rev-vdW-DF2 run on SnWSe4 (Pmn21) finished: atomic volume = 24.5 Å³ per atom
r2SCAN run on beta-gallium(II) sulfide (P63/mmc), biaxially strained by +4.5% in the (0001) plane finished: calculated lowest direct bandgap = 1.101 eV; vs experiment: unstrained GaS (hexagonal layered, P63/mmc): smallest direct gap 3.1 eV
PBEsol run on Ag3Ca3SbPAs (P-6), biaxially strained by +0.5% in the (0001) plane finished: strain energy = 0.363 meV per atom, half-trace of the in-plane stress tensor (compression negative) = 0.583 GPa
PBE run on BiPbAu4 (F-43m), biaxially strained by -1.6% in the (001) plane finished: atomic volume = 22.2 Å³ per atom
PBE+D4 run on Bi2Sb2SeTe2S3, freestanding sheet (remark: doubtful) finished: ionization potential = 4.97 eV
PBE run on AlGa3P2As2 (Cm) finished: lattice parameter along the a axis = 13.20 angstrom, b lattice parameter = 3.977 angstrom, unit-cell edge length c = 6.886 angstrom, density = 4.179 g/cm³, average nearest-neighbour interatomic distance = 2.413 angstrom, conventional unit-cell parameter β = 100.0 °
r2SCAN run on HgInNaK (P4/nmm) finished: E_f = -0.12 eV atom⁻¹
PBE run on Y2CdZrO6 (P21/c) finished: atomic volume = 14.1 Å³ per atom
MACE-MPA-0+D3(BJ) (machine-learned potential) run on LiAuIn2Se4 (I-4) finished: atomic volume = 26.3 Å³ per atom
PBE run on SnHfO4 (Cmmm) finished: calculated Eg = 2.15 eV
PBEsol run on WMoO6, sheet, +0.8% biaxial strain in its plane finished: average nearest-neighbour interatomic distance = 1.807 angstrom, thickness between the outermost atoms = 6.303 angstrom, minimum distance from W to its nearest neighbors = 1.698 angstrom, d_max from W to its first coordination shell = 1.947 angstrom
PBEsol run on PdTeSe (P21/c), under uniaxial strain of +0.8% in the [001] direction finished: calculated Eg = 0.00 eV
PBEsol run on Ca3SiS (P3m1) finished: frequency of the lowest Γ-point optical mode (negative values denote imaginary frequencies) = 69.75 1/cm
vdW-DF-cx run on RuLaBa2O6 (R-3) finished: atomic volume = 15.6 Å³ per atom; vs experiment: RuLaBa2O6 (P-1): volume 15.59 Å³/atom (diffraction)
SevenNet-l3i5 (machine-learned potential) run on AlGa5N6 (Cm), biaxially strained by -2.4% in the (001) plane finished: atomic volume = 11.2 Å³ per atom
PET-OMAD-S (machine-learned potential) run on Pb2HfSnO6 (P4mm), -0.5% biaxial strain in the (001) plane finished: atomic volume = 13.8 Å³ per atom
HSE06+D3(BJ) run on antifluorite magnesium plumbide, 1.5 GPa finished: calculated Eg = 0.31 eV
PET-MAD-S 1.6 (machine-learned potential) run on ordered Sn0.5Ge2.5N4 (Pm) finished: atomic volume = 13.0 Å³ per atom
AM05 run on TaTi2HfN4 (P2/m) finished: atomic volume = 10.1 Å³ per atom
EAM (force field) run on Al6CuNi (P-6m2), 6 GPa finished: atomic volume = 15.1 Å³ per atom
PBEsol run on BiCuNF (P3m1) finished: atomic volume = 16.7 Å³ per atom
AM05 run on MnHgS2 (Cm) finished: E_f = -0.33 eV atom⁻¹
r2SCAN run on MgSrO2 (R-3m), 4 GPa finished: atomic volume = 12.6 Å³ per atom
MACE-MPA-0 (machine-learned potential) run on BaGaAlTe4 (I222) finished: bulk modulus B0 = 20 GPa